Simulation summary

Q: What does PBE+U give for Na2MgMnF7 (space group Imma)?
A: The maximum local spin moment is 3.810 μ_B.

Task: estimate the optB88-vdW result for Bi₂FeAlO₆ (space group P4/mmm, no. 123) (under 3 GPa pressure) (remark: doubtful).
Answer: maximum local spin moment 1.372 μ_B

Task: estimate the PBE result for W₂Ni₃Si Laves phase.
Answer: maximum local spin moment 0.000 μ_B

Q: What does PBEsol give for LiFeC₂O₆ (space group R32, no. 155)?
A: The maximum local spin moment is 3.978 μ_B.

Q: What does PBE+U give for K2Ti7V2O19 (space group C2/m)?
A: The maximum local spin moment is 1.040 μ_B.

Q: What does PBE+U give for La₄Fe₃O₁₀ (space group I4/mmm, no. 139)?
A: The maximum local spin moment is 4.180 μ_B.

Q: What does PBE+U give for LiVNbO₄ (space group P4₃22, no. 95)?
A: The maximum local spin moment is 2.620 μ_B.

Q: What does r2SCAN give for Cr₇AgO₁₂ (space group Im3̄, no. 204)?
A: The maximum local spin moment is 2.990 μ_B.

Q: What does PBE+D3(BJ) give for nickel thiophosphate (NiPS₃) (space group C2/m, no. 12) (ε_biax = +0.5% in the (001) plane)?
A: The maximum local spin moment is 1.085 μ_B, the strain energy is 0.442 meV per atom and the mean in-plane stress σ_∥ (positive = tensile) is 0.918 GPa.
Experiment gives unstrained NiPS3 (monoclinic layered honeycomb, C2/m) an ordered moment of 1.05 μB (for Ni, quoted from earlier experiment).

Task: estimate the revPBE result for Ba₃TaTi₂O₉ (space group P4/mmm, no. 123) (under uniaxial strain of -3% in the [100] direction).
Answer: maximum local spin moment 0.126 μ_B

Q: What does PBEsol give for TiFeO₃ (space group R3c, no. 161) (under 5 GPa pressure)?
A: The maximum local spin moment is 3.361 μ_B.
As measured, TiFeO3 (ilmenite, R-3) at ambient pressure has an ordered moment of 4 μB (for Fe).

Task: estimate the PBE result for MoSn3S8 (space group R-3m) (remark: not the ground state; doubtful).
Answer: maximum local spin moment 1.028 μ_B

Q: What does PBE+U give for Gd₂Mn₂Al (space group Cmce, no. 64)?
A: The maximum local spin moment is 7.130 μ_B.

Q: What does B3LYP give for MnSnTa₂O₈ (space group C2/m, no. 12)?
A: The maximum local spin moment is 4.531 μ_B.

Task: estimate the r2SCAN result for dicobalt silicide (Co₂Si) (space group Fm3̄m, no. 225) (↑↓↑↓ spin stacking of (111) planes).
Answer: maximum local spin moment 0.490 μ_B

Task: estimate the r2SCAN result for Rb2MnF6 (space group Fm-3m).
Answer: maximum local spin moment 2.787 μ_B

Task: estimate the PBE result for Bi₃FeAl₂O₉ (space group P4/mmm, no. 123) (remark: doubtful).
Answer: maximum local spin moment 2.164 μ_B

Task: estimate the r2SCAN result for La3NiO6 (space group Cmc21).
Answer: maximum local spin moment 1.880 μ_B

Q: What does HSEsol give for Cr₂NiO₃ (space group P3̄m1, no. 164)?
A: The maximum local spin moment is 2.955 μ_B.

Task: estimate the TPSS result for cesium nickel trichloride (CsNiCl₃) (space group P6₃/mmc, no. 194) (under uniaxial strain of +2.4% in the [0001] direction).
Answer: maximum local spin moment 1.518 μ_B
In experiments on unstrained CsNiCl3 (hexagonal, P63/mmc), the ordered moment is 1 μB (for Ni, 1.6 K).

Task: estimate the revPBE result for an ultrathin sheet of VSSe.
Answer: maximum local spin moment 0.852 μ_B

Q: What does r2SCAN give for LiMnCrF₆ (space group P4₂nm, no. 102)?
A: The maximum local spin moment is 4.610 μ_B.

Task: estimate the PBE result for cobalt difluoride (CoF₂) (space group P4₂/mnm, no. 136) (-4.5% biaxial (001) strain at constant perpendicular cell length) (remark: doubtful: the run may have ended in a false, metastable or unconverged electronic or spin state).
Answer: maximum local spin moment 2.515 μ_B
As measured, unstrained CoF2 (rutile, P42/mnm) has an ordered moment of 2.57 μB (powder, for Co, neutron diffraction).

Task: estimate the r2SCAN result for Ba₆VSiO₁₀ (space group I4̄2m, no. 121).
Answer: maximum local spin moment 0.887 μ_B